Simulation summary

1. rhombohedral Cd₆HgS₄Se₃ (R3m): HISS calculated max. energy gap near EF 1.715 eV, calculated gap between the highest occupied and lowest unoccupied levels 1.715 eV
2. tetragonal CuAlCl₄ (I4̄): DD-r2SCANH calculated max. energy gap near EF 6.956 eV, calculated gap between the highest occupied and lowest unoccupied levels 6.956 eV; vs expt.: CuAlCl4 (P-42c): optical gap 4.3 eV (powder, diffuse reflectance edge)
3. MgCr2O4 (I41/amd), Ni substituting for Cr, 1 in 8: optB88-vdW (remark: doubtful: the moment doesn't fit the electron count, so bands are partly filled on this k-mesh) calculated max. energy gap near EF 0.626 eV, calculated gap between the highest occupied and lowest unoccupied levels 0.000 eV; vs expt.: MgCr2O4 (Fd-3m): band gap 3.1 eV (nanostructure)
4. monoclinic BSF (P2₁/m), sulfur-site selenium (SeS), 1 of 16 replaced: r2SCANh calculated max. energy gap near EF 3.837 eV, calculated gap between the highest occupied and lowest unoccupied levels 3.837 eV
5. MgVO2 (C2/m), Y substituting for Mg, 1 in 8: B3PW91 calculated max. energy gap near EF 1.129 eV, calculated gap between the highest occupied and lowest unoccupied levels 0.000 eV
6. orthorhombic Li₂ZnGeO₄ (Pmn2₁): HSE calculated max. energy gap near EF 5.043 eV, calculated gap between the highest occupied and lowest unoccupied levels 5.043 eV
7. monoclinic Ga₈PAs₆Sb (Pm), arsenic-site bismuth (BiAs) (site 6 of 6), 1 of 12 replaced: HSE calculated max. energy gap near EF 0.815 eV, calculated gap between the highest occupied and lowest unoccupied levels 0.815 eV
8. Mg2Cd3SSe4 (Imm2), Cl substituting for Se (next to 1 Cd and 3 Mg), 1 in 12: r²SCAN calculated max. energy gap near EF 1.647 eV, calculated gap between the highest occupied and lowest unoccupied levels 0.000 eV
9. hexagonal LiNbO₂ (P6₃/mmc), oxygen-site boron (BO), 1 of 16 replaced: GGA-PBEsol (remark: doubtful: the moment doesn't fit the electron count, so bands are partly filled on this k-mesh) calculated max. energy gap near EF 0.201 eV, calculated gap between the highest occupied and lowest unoccupied levels 0.000 eV
10. double perovskite Sr₂AlTaO₆: DD-PBE0 calculated max. energy gap near EF 5.986 eV, calculated gap between the highest occupied and lowest unoccupied levels 5.986 eV
11. monoclinic Cd₂HgSeTe₂ (Cm), neutral cadmium antisite on the mercury site (CdHg), periodic cell with 36 atoms: GW (G0W0@r2SCAN) calculated max. energy gap near EF 0.726 eV, calculated gap between the highest occupied and lowest unoccupied levels 0.726 eV
12. monoclinic Mg₂AgInS₄ (Cm), neutral magnesium-site vacancy (VMg) (site 2 of 2), periodic cell with 32 atoms: HSE (remark: doubtful) calculated max. energy gap near EF 1.108 eV, total spin moment ms of the cell 0.500 Bohr magnetons, largest local spin magnetic moment μ_spin 0.234 Bohr magnetons
13. baddeleyite TiO₂, titanium-site iron (FeTi), 1 of 16 replaced: HSE calculated max. energy gap near EF 2.036 eV, calculated gap between the highest occupied and lowest unoccupied levels 2.036 eV, total spin moment ms of the cell 4 Bohr magnetons, largest local spin magnetic moment μ_spin 3.425 Bohr magnetons; vs expt.: undoped TiO2 (anatase, I41/amd): band gap 3.14 eV (powder, single-beam photoacoustic spectroscopy)
14. orthorhombic KNb₃O₈ (Cmcm): DSH calculated max. energy gap near EF 5.735 eV, calculated gap between the highest occupied and lowest unoccupied levels 5.735 eV; vs expt.: optical gap 3.06 eV (solid-state synthesis, photocatalyst powder)
15. monoclinic Pb₄Hf₃TiO₁₂ (Pm), lead-site aluminum (AlPb) (site 2 of 3), 12.5% Al doping: GGA-PBEsol (remark: doubtful: the moment doesn't fit the electron count, so bands are partly filled on this k-mesh) calculated max. energy gap near EF 2.675 eV, calculated gap between the highest occupied and lowest unoccupied levels 0.000 eV
16. monoclinic Ba₂SrPbSe₄ (P2/m), neutral lead antisite on the selenium site (PbSe) (next to 3 Ba, 2 Pb and 1 Sr), periodic cell with 32 atoms: HSE calculated max. energy gap near EF 0.576 eV, calculated gap between the highest occupied and lowest unoccupied levels 0.576 eV, total spin moment ms of the cell 2 Bohr magnetons, largest local spin magnetic moment μ_spin 0.702 Bohr magnetons